Simulation summary

1. YTi3N4 (space group P63/mmc), on the lattice of YHf3N4: r2SCAN ⟨dNN⟩ 2.265 Å, average Ti-site bond length (6 nearest neighbors) 2.247 Å
2. TlPd8 (space group I4/mmm, #139): PBEsol N(E) within ~0.2 eV of EF 1.204 states/eV per atom
3. AgCrP2S6 (space group P2/c), +2.4% uniaxial strain along [001]: LDA (remark: not the ground state) highest spin magnetic moment among all atomic sites 3.002 μB
4. FeZn13 (space group C2/m), -1.2% biaxial strain in the (001) plane: PET-OMat-S (machine-learned potential) E(ε) − E(0) 1.760 meV per atom, average of the two in-plane principal stresses (tension taken as positive) -1.616 GPa
5. ZrSrF6 (space group Fm-3m, #225): LDA (remark: doubtful) electron effective mass m* 3.11 m0
6. MgBr2 (space group Fm-3m): rVV10 (remark: doubtful: the cell is unstable against strain in DFT) elastic constant C11 115.5 GPa, elastic constant C12 4.52 GPa, elastic constant C44 -15.72 GPa
7. zircon VLuO4, +3% equibiaxial strain in (001): r2SCAN mean atomic volume 13.4 Å3/atom [measured: unstrained VLuO4 (I41/amd): volume = 12.80 Å³/atom (298 K, diffraction)]
8. IrTiSr2O6 (space group C2/m, #12): HSE06 formation enthalpy -2.45 eV per atom